Q: What does PBE give for LaLuO₃ (P3m1, trigonal) (-1.2% equibiaxial strain in (0001)) (remark: without LO-TO splitting)?
A: The maximum zone-center phonon frequency (no LO-TO splitting) is 510 1/cm.

Q: What does EAM (force field) give for Zr₂Ni (I4/mcm, tetragonal) (pressurized to 4 GPa) (remark: without LO-TO splitting)?
A: The maximum zone-center phonon frequency (no LO-TO splitting) is 278 1/cm.

Q: What does LDA give for Rb₂Ge₂Cl₃Br₃ (P-4m2, tetragonal) (remark: without LO-TO splitting)?
A: The maximum zone-center phonon frequency (no LO-TO splitting) is 214 1/cm.

Task: estimate the EAM (force field) result for TiW (Cmmm, orthorhombic) (-2% equibiaxial strain in (001)) (remark: without LO-TO splitting).
Answer: maximum zone-center phonon frequency (no LO-TO splitting) 287 1/cm

Task: estimate the SevenNet-l3i5 (machine-learned potential) result for MnCu₇As₄ (Amm2, orthorhombic) (remark: without LO-TO splitting).
Answer: maximum zone-center phonon frequency (no LO-TO splitting) 221 1/cm

Q: What does PBE give for In₂GaAlSe₆ (R3, rhombohedral) (remark: without LO-TO splitting)?
A: The maximum zone-center phonon frequency (no LO-TO splitting) is 262 1/cm.

Q: What does PBEsol give for Be2RuPt (P4/mmm) (at 4 GPa) (remark: without LO-TO splitting)?
A: The maximum zone-center phonon frequency (no LO-TO splitting) is 517 1/cm.

Q: What does MACE-MPA-0 (machine-learned potential) give for ZnSiN₂ (P3m1, trigonal) (pressurized to 6 GPa) (remark: without LO-TO splitting)?
A: The maximum zone-center phonon frequency (no LO-TO splitting) is 994 1/cm.

Q: What does PBEsol give for YSc₂GaN₄ (C2/m, monoclinic) (remark: without LO-TO splitting)?
A: The maximum zone-center phonon frequency (no LO-TO splitting) is 628 1/cm.

Q: What does rev-vdW-DF2 give for K₃BaSe₂I (P4/mmm, tetragonal) (remark: without LO-TO splitting)?
A: The maximum zone-center phonon frequency (no LO-TO splitting) is 154 1/cm.

Q: What does MACE-MPA-0+D3(BJ) (machine-learned potential) give for NaLaAu4O8 (I-4) (remark: without LO-TO splitting)?
A: The maximum zone-center phonon frequency (no LO-TO splitting) is 600 1/cm.

Q: What does r2SCAN give for fluorite-type LuH2 (Fm-3m) (remark: without LO-TO splitting)?
A: The maximum zone-center phonon frequency (no LO-TO splitting) is 1225 1/cm.
Measurements on it find a highest zone-centre phonon of 1200 cm⁻¹ (powder, Raman spectroscopy).

Q: What does PBE give for NaCl-type YSb (remark: without LO-TO splitting)?
A: The maximum zone-center phonon frequency (no LO-TO splitting) is 159 1/cm.

Q: What does PBEsol give for a two-dimensional structure of As₂S₃ (ε_yy = +2%, other strain components zero, y in-plane and ⊥ shortest lattice vector) (remark: without LO-TO splitting)?
A: The maximum zone-center phonon frequency (no LO-TO splitting) is 398 1/cm.

Task: estimate the PBE result for YPb₂TaO₆ (Amm2, orthorhombic) (+4.5% axial strain along [010] at fixed cross-section) (remark: without LO-TO splitting).
Answer: maximum zone-center phonon frequency (no LO-TO splitting) 767 1/cm

Q: What does PBEsol give for a two-dimensional structure of InS (in-plane ε_xx = ε_yy = -0.75%) (remark: without LO-TO splitting)?
A: The maximum zone-center phonon frequency (no LO-TO splitting) is 296 1/cm.

Q: What does PET-OMat-S (machine-learned potential) give for rhombohedral GeSe (remark: without LO-TO splitting)?
A: The maximum zone-center phonon frequency (no LO-TO splitting) is 168 1/cm.
Experiment gives GeSe (gamma, hexagonal layered, P63mc) a highest zone-centre phonon of 269 cm⁻¹ (Raman spectroscopy).

Task: estimate the PET-OMat-S+D3(BJ) (machine-learned potential) result for ordered W₀.₂₅Mo₀.₇₅S₂ (Cm, monoclinic) (remark: without LO-TO splitting).
Answer: maximum zone-center phonon frequency (no LO-TO splitting) 461 1/cm

Task: estimate the PBE+D3(BJ) result for Al₄TeSe₂S (P3m1, trigonal) ([1-100], [0001] shear strain component = +0.75%) (remark: without LO-TO splitting).
Answer: maximum zone-center phonon frequency (no LO-TO splitting) 462 1/cm

Q: What does PBE give for CsPbI₃ (Pm-3m, cubic) (cell parameters taken from CsPbBr₃) (remark: without LO-TO splitting)?
A: The maximum zone-center phonon frequency (no LO-TO splitting) is 139 1/cm.

Task: estimate the GFN1-xTB (tight binding) result for Ga8P3NAs4 (R3m) (remark: without LO-TO splitting).
Answer: maximum zone-center phonon frequency (no LO-TO splitting) 333 1/cm

Task: estimate the PBEsol result for NaMgF₃ (Pm-3m, cubic) (remark: without LO-TO splitting).
Answer: maximum zone-center phonon frequency (no LO-TO splitting) 539 1/cm

Q: What does optB88-vdW give for ordered Zr₀.₅Ti₀.₅S₂ (P-3m1, trigonal) ([0001], [1-100] shear strain component = +5.4%) (remark: without LO-TO splitting)?
A: The maximum zone-center phonon frequency (no LO-TO splitting) is 360 1/cm.

Q: What does PBEsol give for MgCdSeTe (P3m1, trigonal) (remark: without LO-TO splitting)?
A: The maximum zone-center phonon frequency (no LO-TO splitting) is 286 1/cm.

Q: What does PET-OMat-S (machine-learned potential) give for ZrO₂ (Fm-3m, cubic) (cell parameters taken from CeO₂) (remark: without LO-TO splitting)?
A: The maximum zone-center phonon frequency (no LO-TO splitting) is 399 1/cm.
In the lab, unstrained ZrO2 (monoclinic, P21/c) shows a highest zone-centre phonon of 753 cm⁻¹ (powder, Raman spectroscopy).

Task: estimate the GFN1-xTB (tight binding) result for ordered InP₀.₅As₀.₅ (P-4m2, tetragonal) (+0.75% equibiaxial strain in (001)) (remark: without LO-TO splitting).
Answer: maximum zone-center phonon frequency (no LO-TO splitting) 325 1/cm

Q: What does PET-MAD-S 1.6 (machine-learned potential) give for Ba₂Hf₂P₃Br₃ (P-6m2, hexagonal) (remark: without LO-TO splitting)?
A: The maximum zone-center phonon frequency (no LO-TO splitting) is 353 1/cm.

Task: estimate the PET-OMAD-S (machine-learned potential) result for rhombohedral GeTe (+0.75% equibiaxial strain in (0001)) (remark: without LO-TO splitting).
Answer: maximum zone-center phonon frequency (no LO-TO splitting) 103 1/cm
Experiment gives unstrained GeTe (rhombohedral, R3m) a highest zone-centre phonon of 140 cm⁻¹ (A1 mode, Raman).

Q: What does PET-OMAD-S+D3(BJ) (machine-learned potential) give for cubic TiS2 (Fd-3m) (+0.75% biaxial strain in the (001) plane) (remark: without LO-TO splitting)?
A: The maximum zone-center phonon frequency (no LO-TO splitting) is 383 1/cm.

Q: What does PBE give for RbLaZr₂O₆ (P4/mmm, tetragonal) (remark: without LO-TO splitting)?
A: The maximum zone-center phonon frequency (no LO-TO splitting) is 724 1/cm.

Q: What does PBEsol give for ordered Sn₀.₂₅Ge₀.₇₅O₂ (P2, monoclinic) (-1% axial strain in the [001] direction) (remark: without LO-TO splitting)?
A: The maximum zone-center phonon frequency (no LO-TO splitting) is 771 1/cm.

Task: estimate the SevenNet-0+D3(BJ) (machine-learned potential) result for GaYN₂ (P3m1, trigonal) (remark: doubtful: it relaxed to a cell whose proportions differ from the given one's by over 8%; without LO-TO splitting).
Answer: maximum zone-center phonon frequency (no LO-TO splitting) 524 1/cm